Simulation summary

With r²SCAN+rVV10, we obtain for super-Cmcm InSb a formation energy from the elements of -0.07 eV atom⁻¹. In experiments on InSb (F-43m), the formation enthalpy is -30.5 kJ/mol.